{"compound": "trigonal Al2Cr3HfC2", "space_group": "P3m1", "method": "PBEsol", "formation energy [eV/atom]": -0.28}
{"compound": "tetragonal La2Sb2O4I3Br", "space_group": "I4mm", "method": "OFR2", "hole mass (harmonic mean over directions) [m_e]": 1.301}
{"compound": "tetragonal ZrAgNO", "space_group": "P4/mmm", "system": "under 5 GPa", "method": "HSE06", "calculated band gap [eV]": 0.00}
{"compound": "SrTi2HfO6", "space_group": "P4/mmm", "method": "MACE-MPA-0 (machine-learned potential)", "remark": "without LO-TO splitting", "highest zone-center phonon frequency [cm-1]": 775}
{"compound": "MoAl5", "space_group": "P321", "expt.": "volume = 15.45 Å³/atom (diffraction)", "method": "HSE06", "volume [Å³/atom]": 15.2}
{"compound": "orthorhombic dinickel silicide", "space_group": "Pnma", "system": "uniaxial [010] strain of +2%, laterally clamped", "method": "SCAN+rVV10", "density of states within about 0.4 eV of the Fermi level [states/eV per atom]": 0.406}
{"compound": "monoclinic Ta3Ti2Si4", "space_group": "P21/c", "system": "fixed Hf2Ta3Si4 cell", "method": "r2SCAN", "density of states within about 0.4 eV of the Fermi level [states/eV per atom]": 0.425}
{"compound": "hexagonal AgCu3", "space_group": "P63/mmc", "method": "HSE06", "remark": "doubtful: it includes the strain energy of another functional's geometry", "formation energy [eV/atom]": 0.08}
{"compound": "tetragonal Ni8IrCoNb2", "space_group": "P-4m2", "method": "r2SCAN", "calculated band gap [eV]": 0.00}
{"compound": "rhombohedral BTl3Al3Sb7", "space_group": "R3m", "method": "r2SCAN", "density of states within about 0.4 eV of the Fermi level [states/eV per atom]": 0.100}
{"compound": "Rb2Ag2ZrSe4", "space_group": "C222", "system": "at 4 GPa", "method": "TASK", "median energy of the optical transitions [eV]": 6.489}
{"compound": "monoclinic YBa5C6", "space_group": "C2/m", "method": "PBEsol", "remark": "doubtful: the result may have an error that comes from the set-up or the analysis", "longest distance from Ba to its first shell of neighbours [Å]": 3.153}